Calculations on GaSe (Pnnm) with GGA-PBEsol yield a median energy of the optical transitions of 3.478 eV.
Calculations on Pd$_2$B (No. 140) (in the Co$_2$B lattice) with GGA-PBEsol yield a bulk modulus of 929 GPa.
With PBEsol+SOC, we obtain for YHg2Al2 (I4/mmm) a density of states within about 0.2 eV of the Fermi level of 0.272 states/eV per atom.
With MACE-MPA-0 (machine-learned potential), we obtain for Cd$_5$SeTe$_4$ (No. 82) an elastic constant C44 of 18.69 GPa, a Poisson's ratio (Hill average) of 0.338, a longitudinal speed of sound in a polycrystal of 3.070 km/s, a transverse speed of sound in a polycrystal of 1.519 km/s and an elastic Debye temperature of 154.7 K.
With rVV10, we obtain for C10H10O4S2 (P-1) (at 2 GPa) a calculated band gap of 2.52 eV.
When RhHf (phase not stated) is measured, the Debye temperature is 270 K (calorimetric, annealed 3 h at 1600 C). Calculations on RhHf (No. 123) with PET-OMat-S (machine-learned potential) yield an elastic constant C44 of 55.20 GPa, a Poisson's ratio (Hill average) of 0.386, a longitudinal speed of sound in a polycrystal of 4.218 km/s, a transverse speed of sound in a polycrystal of 1.818 km/s and an elastic Debye temperature of 236.2 K.
Calculations on UK$_2$O$_4$ (No. 65) with MACE-MPA-0 (machine-learned potential) yield a shear modulus (Hill average) of 19.27 GPa, a Young's modulus (Hill average) of 49.17 GPa, a Poisson's ratio (Hill average) of 0.276, a longitudinal speed of sound in a polycrystal of 3.891 km/s, a transverse speed of sound in a polycrystal of 2.165 km/s and an elastic Debye temperature of 256.4 K.
Calculations on Ni$_7$PdPtFe$_3$ (No. 47) (shear strain of +5.4% between the [010] and [001] directions) with PBEsol+DMFT yield a calculated band gap of 0.00 eV.
With HSE, we obtain for Al$_3$Au$_3$Zr$_2$Sc (No. 38) ((001) in-plane biaxial strain of -1%) a volume of 18.3 Å³ per atom.
Calculations on PdCs$_2$S$_2$ (No. 36) ((100) in-plane biaxial strain of -1.2%) with HSE yield a volume of 29.7 Å³ per atom.
Calculations on SrLaPt2P2 (P-3m1) (+2% biaxial strain in the (0001) plane, other dimensions held) with HSE yield a calculated band gap of 0.00 eV.
With MS1, we obtain for Cs2LiSbCl6 (Fm-3m) a volume of 29.9 Å³ per atom.
Calculations on CS2 (Cmce) (at 4 GPa) with GW (G0W0 from HSE06) yield a calculated smallest direct gap of 4.196 eV.
With PET-OMat-S (machine-learned potential), we obtain for PdScLiGe (No. 215) a transverse speed of sound in a polycrystal of 2.356 km/s and an elastic Debye temperature of 308.3 K.
Calculations on NaRuS2 (P-3m1) with GGA-PBEsol yield a formation energy of -0.64 eV per atom.
With GGA-PBEsol, we obtain for CrCdF$_6$ (No. 148) (in the CdMoF$_6$ lattice) a largest spin moment on one atom of 1.698 μB.
With r²SCAN+D3(BJ), we obtain for GaSiTe$_3$ (No. 12) a density of 5.453 g/cm³, a mean distance to the nearest neighbour of 2.533 Å, a lattice constant a of 6.868 Å, a lattice constant b of 11.91 Å, a lattice constant c of 7.506 Å and a β of the conventional cell of 107.5 °.
Measurements on In9Ir2Ba (P6/mmm) find a = 8.855, c = 4.27 Å (293 K, diffraction). With r²SCAN, we obtain for In$_9$Ir$_2$Ba (No. 191) a lattice constant a of 8.927 Å, a lattice constant c of 4.327 Å, a density of 8.648 g/cm³ and a mean distance to the nearest neighbour of 2.852 Å.
With GLLB-SC, we obtain for Cu$_2$CsP (No. 141) (pressure: 0.5 GPa) a calculated smallest direct gap of 3.178 eV.
Calculations on Pd$_2$Si (No. 189) (under biaxial strain of +2% in the (10-10) plane, other dimensions fixed) with r²SCAN yield a density of states within about 0.2 eV of the Fermi level of 0.214 states/eV per atom, an energy relative to the unstrained cell of 12.82 meV/atom and a mean in-plane stress, positive in tension of 6.798 GPa.
Calculations on C6H10Cl4N4Pd (P-1) with rVV10 (remark: doubtful) yield an electron effective mass of 2.22 electron masses.
Calculations on ZnAg$_2$Pt$_6$ (No. 69) with r²SCAN+SOC yield a density of states within about 0.2 eV of the Fermi level of 0.778 states/eV per atom.
With GGA-PBEsol, we obtain for Co3Ga (Cmcm) (on the lattice of Co3Si) a mean distance to the nearest neighbour of 2.335 Å and a mean distance from the Ga site to its 10 nearest neighbours of 2.417 Å.
Calculations on KNbN2 (Fd-3m) with mBEEF yield an electron effective mass of 0.36 electron masses.